Calculated properties

When antifluorite Na2Se in Fm-3m is calculated with MACE-MPA-0 (machine-learned potential), the volume is 26.7 Å³/atom. In the lab, it shows a volume of 26.31 Å³/atom (diffraction).

We ran DFT-r2SCAN on ruthenium aluminide (RuAl) in R3̄m and found that its volume is 13.9 Å³/atom. In experiments on RuAl (Pm-3m), the volume is 13.39 Å³/atom (diffraction).

We ran DFT (LDA) on SnCd2Se2Te in P3m1 and found that its volume is 24.6 Å³/atom.

When PSb in R3m is calculated with DFT-PBEsol, the volume is 22.4 Å³/atom.

When Li4AsH in I41/a (-0.75% uniaxial strain along [001]) is calculated with revPBE, the volume is 15.7 Å³/atom.

We ran PBE+U on ZrO2 in P42/nmc and found that its volume is 11.6 Å³/atom. Measurements on ZrO2 (P42/nmc) find a volume of 11.13 Å³/atom (diffraction).

When MAB phase Mo₂AlB₂ is calculated with PET-OMat-S (machine-learned potential), the volume is 11.1 Å³/atom.

We ran MACE-MPA-0 (machine-learned potential) on Ru₂NbCN₂ in Pm and found that its volume is 10.9 Å³/atom.

We ran DFT-PBE on NiSnAs₂ in R3m (+1% [112̄0] uniaxial strain) and found that its volume is 23.6 Å³/atom.

When rock-salt titanium nitride is calculated with DFT-PBE, the volume is 9.6 Å³/atom. As measured, it has a volume of 9.49 Å³/atom (diffraction).

We ran rVV10 on SiS2-type beryllium chloride ((001) in-plane biaxial strain of +3.6%) and found that its volume is 22.9 Å³/atom. When unstrained BeCl2 (Ibam) is measured, the volume is 22.58 Å³/atom (diffraction).

When zinc-blende boron antimonide is calculated with DFT-PBE, the volume is 18.3 Å³/atom.

We ran MACE-MPA-0+D3(BJ) (machine-learned potential) on In₅GaN₆ in P3m1 and found that its volume is 15.1 Å³/atom.

When FeRe₂CSn in P4/mmm is calculated with revTPSS (remark: not the ground state), the volume is 13.2 Å³/atom.

We ran DFT-PBEsol on NbWO₄ in Cmmm (-2.4% [100] uniaxial strain) and found that its volume is 11.1 Å³/atom.

When K₃NbO₈ in I4̄2m ((110) in-plane biaxial strain of +2%) is calculated with DFT-PBEsol, the volume is 15.3 Å³/atom.